{"formula": "Cl1 Cs1 F2", "sg": "Pnnm", "xc": "HISS", "computed largest spacing between adjacent energy levels near the Fermi level [eV]": 6.757, "computed energy of the lowest unoccupied state relative to the highest occupied state [eV]": 6.757}
{"formula": "magnesium aluminate", "sg": "Cmcm", "case": "substitutional gallium on the aluminum site, sublattice concentration 1/20", "xc": "TPSSh", "computed largest spacing between adjacent energy levels near the Fermi level [eV]": 6.164, "computed energy of the lowest unoccupied state relative to the highest occupied state [eV]": 6.164}
{"formula": "Cu1 P3 Si2", "sg": "Cc", "case": "substitutional arsenic on the phosphorus site (site 2 of 3), sublattice concentration 1/18", "xc": "HSE", "remark": "doubtful: the cell isn't fully relaxed", "computed largest spacing between adjacent energy levels near the Fermi level [eV]": 1.002, "computed energy of the lowest unoccupied state relative to the highest occupied state [eV]": 1.002}
{"formula": "ordered AlP0.5As0.5", "sg": "P-4m2", "case": "neutral vacancy on the phosphorus sublattice, 32-atom supercell", "xc": "GGA-PBEsol", "remark": "doubtful: the moment doesn't fit the electron count, so bands are partly filled on this k-mesh", "computed largest spacing between adjacent energy levels near the Fermi level [eV]": 0.914, "computed energy of the lowest unoccupied state relative to the highest occupied state [eV]": 0.000}
{"formula": "Al3 Ga3 In2 N8", "sg": "R3m", "case": "substitutional arsenic on the nitrogen site (site 1 of 8), 3.12% As doping", "xc": "GGA-PBEsol", "computed largest spacing between adjacent energy levels near the Fermi level [eV]": 0.338, "computed energy of the lowest unoccupied state relative to the highest occupied state [eV]": 0.338}
{"formula": "Zn2SSe", "sg": "Pmm2", "case": "neutral Li interstitial, 24-atom cell", "xc": "TASK", "computed largest spacing between adjacent energy levels near the Fermi level [eV]": 3.101, "computed energy of the lowest unoccupied state relative to the highest occupied state [eV]": 0.000}
{"formula": "Mg1 Se4 Te2 Zn5", "sg": "P31m", "case": "substitutional arsenic on the selenium site (site 1 of 2), sublattice concentration 1/12", "xc": "HSE", "computed largest spacing between adjacent energy levels near the Fermi level [eV]": 2.233, "computed energy of the lowest unoccupied state relative to the highest occupied state [eV]": 0.000}
{"formula": "Ba2IrO4", "sg": "P4/mmm", "case": "neutral Ba vacancy, 28-atom cell", "xc": "CAM-B3LYP", "remark": "not the ground state", "computed largest spacing between adjacent energy levels near the Fermi level [eV]": 1.266, "computed energy of the lowest unoccupied state relative to the highest occupied state [eV]": 0.000, "total magnetic moment per cell [μB]": 10, "largest local magnetic moment (spin contribution) [μB]": 1.165, "expt.": "Ba2IrO4 (I4/mmm): band gap = 0.11 eV (film, 295 K, optical absorption edge)"}